{"formula": "RbAgPtF6", "sg": "P312, trigonal", "case": "neutral interstitial Ag (Ag_i), 27 atoms per supercell", "xc": "PBEsol", "calculated largest spacing between adjacent energy levels near the Fermi level [eV]": 1.302, "calculated energy gap between occupied and unoccupied states [eV]": 0.000}
{"formula": "HgCN2", "sg": "P21/c", "case": "Au substituting for Hg, 1 in 8", "xc": "r²SCAN0", "remark": "doubtful: a hybrid seldom loses a moment, so this one has probably kept a false state from its start", "calculated largest spacing between adjacent energy levels near the Fermi level [eV]": 3.268, "calculated energy gap between occupied and unoccupied states [eV]": 0.000, "total spin magnetic moment of the cell [μ_B]": 0.000, "highest spin moment of any atom [μ_B]": 0.002}
{"formula": "SrSeO4", "sg": "P21/c", "xc": "r²SCANh", "calculated largest spacing between adjacent energy levels near the Fermi level [eV]": 5.756, "calculated energy gap between occupied and unoccupied states [eV]": 5.756}
{"formula": "Cs2LiPO4", "sg": "Cmc21", "case": "Mg substituting for Li, 1 in 4", "xc": "PBEsol", "calculated largest spacing between adjacent energy levels near the Fermi level [eV]": 3.529, "calculated energy gap between occupied and unoccupied states [eV]": 0.319}
{"formula": "V3SnO8", "sg": "P1, triclinic", "case": "Sb-for-vanadium substitution (Sb_V) (site 3 of 3), substituted fraction x = 1/9", "xc": "HSE06", "calculated largest spacing between adjacent energy levels near the Fermi level [eV]": 2.248, "calculated energy gap between occupied and unoccupied states [eV]": 2.248, "total spin magnetic moment of the cell [μ_B]": 9, "highest spin moment of any atom [μ_B]": 1.528}
{"formula": "Cs2ZnS2", "sg": "Ibam", "case": "Ba substituting for Cs, 1 in 12", "xc": "HSE06", "remark": "doubtful: the run may have ended in a false, metastable or unconverged electronic or spin state", "calculated largest spacing between adjacent energy levels near the Fermi level [eV]": 3.474, "total spin magnetic moment of the cell [μ_B]": 0.000, "highest spin moment of any atom [μ_B]": 0.000}
{"formula": "orthorhombic CaGeO3 perovskite", "xc": "DD-RSH-CAM", "calculated largest spacing between adjacent energy levels near the Fermi level [eV]": 5.368, "calculated energy gap between occupied and unoccupied states [eV]": 5.368}
{"formula": "lonsdaleite Ge", "case": "Ru on a lattice site (Ru_Ge), substituted fraction x = 1/48", "xc": "r2SCAN", "calculated largest spacing between adjacent energy levels near the Fermi level [eV]": 0.688, "calculated energy gap between occupied and unoccupied states [eV]": 0.688}
{"formula": "Nb4Co5Sb5", "sg": "I-4, tetragonal", "case": "neutral Sb-on-Co antisite defect (Sb_Co) (8-fold site), 28 atoms per supercell", "xc": "DD-r²SCANH", "calculated largest spacing between adjacent energy levels near the Fermi level [eV]": 0.475, "calculated energy gap between occupied and unoccupied states [eV]": 0.067}
{"formula": "La2MoO6", "sg": "P21/c, monoclinic", "xc": "HSE06", "calculated largest spacing between adjacent energy levels near the Fermi level [eV]": 3.925, "calculated energy gap between occupied and unoccupied states [eV]": 3.925, "lab value": "La2MoO6 (I-42m): band gap 3.65 eV (powder, absorption edge from reflection spectrum)"}
{"formula": "C", "sg": "R-3m, rhombohedral", "case": "S on a lattice site (S_C) (site 1 of 2), 3.57% S-doped", "xc": "B1WC", "remark": "doubtful: the k-mesh, or the interpolation on it, may be too coarse", "calculated largest spacing between adjacent energy levels near the Fermi level [eV]": 0.381, "calculated energy gap between occupied and unoccupied states [eV]": 0.381, "lab value": "undoped C (diamond, Fd-3m): band gap 5.4 eV (298 K)"}
{"formula": "MgCdSSe", "sg": "P3m1, trigonal", "case": "neutral vacant Cd site (Va_Cd) (site 1 of 3), 48 atoms per supercell", "xc": "AM05", "calculated largest spacing between adjacent energy levels near the Fermi level [eV]": 1.648, "calculated energy gap between occupied and unoccupied states [eV]": 0.000}
{"formula": "KMgCl3", "sg": "P4/mbm, tetragonal", "case": "neutral vacant Cl site (Va_Cl) (2-fold site), 40 atoms per supercell", "xc": "HSE06", "calculated largest spacing between adjacent energy levels near the Fermi level [eV]": 4.380, "calculated energy gap between occupied and unoccupied states [eV]": 1.041, "total spin magnetic moment of the cell [μ_B]": 1, "highest spin moment of any atom [μ_B]": 0.059}
{"formula": "Y4Sc2O9", "sg": "C2/m, monoclinic", "case": "neutral vacant Sc site (Va_Sc), 30 atoms per supercell", "xc": "DD-r²SCANH", "remark": "doubtful", "calculated largest spacing between adjacent energy levels near the Fermi level [eV]": 3.304}
{"formula": "MgIn2Se4", "sg": "I-4, tetragonal", "case": "Te-for-Se substitution (Te_Se), substituted fraction x = 1/20", "xc": "evGW@r²SCAN", "calculated largest spacing between adjacent energy levels near the Fermi level [eV]": 2.669, "calculated energy gap between occupied and unoccupied states [eV]": 2.669}
{"formula": "Ba2LaSbO6", "sg": "C2/m, monoclinic", "xc": "DD-RSH-CAM", "calculated largest spacing between adjacent energy levels near the Fermi level [eV]": 7.293, "calculated energy gap between occupied and unoccupied states [eV]": 7.293}
{"formula": "CdZn6S7", "sg": "R3m, rhombohedral", "xc": "PBEsol", "calculated largest spacing between adjacent energy levels near the Fermi level [eV]": 1.570, "calculated energy gap between occupied and unoccupied states [eV]": 1.570}
{"formula": "Zn7S5Se2", "sg": "Imm2, orthorhombic", "xc": "r2SCAN", "calculated largest spacing between adjacent energy levels near the Fermi level [eV]": 2.332, "calculated energy gap between occupied and unoccupied states [eV]": 2.332}
{"formula": "monoclinic HfO2", "sg": "P21/c", "xc": "HSE06", "calculated largest spacing between adjacent energy levels near the Fermi level [eV]": 5.686, "calculated energy gap between occupied and unoccupied states [eV]": 5.686, "lab value": "band gap 5.7 eV (monoclinic)"}
{"formula": "CoSb2-type IrN2", "xc": "HSE06", "calculated largest spacing between adjacent energy levels near the Fermi level [eV]": 1.152, "calculated energy gap between occupied and unoccupied states [eV]": 1.152}
{"formula": "galena (PbS)", "xc": "LDA", "calculated largest spacing between adjacent energy levels near the Fermi level [eV]": 0.258, "calculated energy gap between occupied and unoccupied states [eV]": 0.258, "lab value": "band gap 0.4 eV (298 K)"}
{"formula": "HfTi4S10", "sg": "P-3m1, trigonal", "xc": "HISS", "calculated largest spacing between adjacent energy levels near the Fermi level [eV]": 1.173, "calculated energy gap between occupied and unoccupied states [eV]": 1.173}
{"formula": "AgAlSnTe4", "sg": "I-4, tetragonal", "xc": "r2SCAN", "calculated largest spacing between adjacent energy levels near the Fermi level [eV]": 0.598, "calculated energy gap between occupied and unoccupied states [eV]": 0.598}
{"formula": "MgAuF5", "sg": "P-1, triclinic", "case": "neutral interstitial Mg (Mg_i), 28 atoms per supercell", "xc": "HSE06", "remark": "doubtful", "calculated largest spacing between adjacent energy levels near the Fermi level [eV]": 2.014}
{"formula": "InAl5As2Sb4", "sg": "P3m1, trigonal", "xc": "HSE06", "calculated largest spacing between adjacent energy levels near the Fermi level [eV]": 0.584, "calculated energy gap between occupied and unoccupied states [eV]": 0.584}
{"formula": "Y3NO3", "sg": "R-3m, rhombohedral", "case": "C-for-N substitution (C_N), substituted fraction x = 1/4", "xc": "TASK", "calculated largest spacing between adjacent energy levels near the Fermi level [eV]": 2.151, "calculated energy gap between occupied and unoccupied states [eV]": 0.000}
{"formula": "cubic La2O3", "sg": "Ia-3", "case": "Pb substituting for La (site 1 of 2), 1 in 16", "xc": "DD-r²SCANH", "calculated largest spacing between adjacent energy levels near the Fermi level [eV]": 2.698, "calculated energy gap between occupied and unoccupied states [eV]": 1.881, "total spin magnetic moment of the cell [μ_B]": 1, "highest spin moment of any atom [μ_B]": 0.256, "lab value": "La2O3 (C-form, Ia-3): optical gap 5.6 eV (film, onset of strong absorption, UV absorption edge)"}
{"formula": "Cs2BaSn2Te4", "sg": "C2/m", "case": "neutral Cs vacancy, 27-atom cell", "xc": "r2SCAN", "calculated largest spacing between adjacent energy levels near the Fermi level [eV]": 0.878, "calculated energy gap between occupied and unoccupied states [eV]": 0.000}
{"formula": "FeSeO4", "sg": "Pmn21, orthorhombic", "xc": "GW (G0W0@HSE06)", "remark": "not the ground state; doubtful", "calculated largest spacing between adjacent energy levels near the Fermi level [eV]": 3.279}
{"formula": "GeSi3C3Sn", "sg": "C2, monoclinic", "case": "neutral Sn-on-Si antisite defect (Sn_Si) (next to 2 C), 32 atoms per supercell", "xc": "r2SCAN", "calculated largest spacing between adjacent energy levels near the Fermi level [eV]": 0.449, "calculated energy gap between occupied and unoccupied states [eV]": 0.449}
{"formula": "In2Ga2S3Se", "sg": "R3m", "case": "neutral Se vacancy, 32-atom cell", "xc": "r²SCANh", "calculated largest spacing between adjacent energy levels near the Fermi level [eV]": 1.093, "calculated energy gap between occupied and unoccupied states [eV]": 1.093}
{"formula": "LiC2HO2", "sg": "P-1, triclinic", "case": "As-for-O substitution (As_O) (site 2 of 2), substituted fraction x = 1/16", "xc": "TASK", "calculated largest spacing between adjacent energy levels near the Fermi level [eV]": 1.629, "calculated energy gap between occupied and unoccupied states [eV]": 1.629}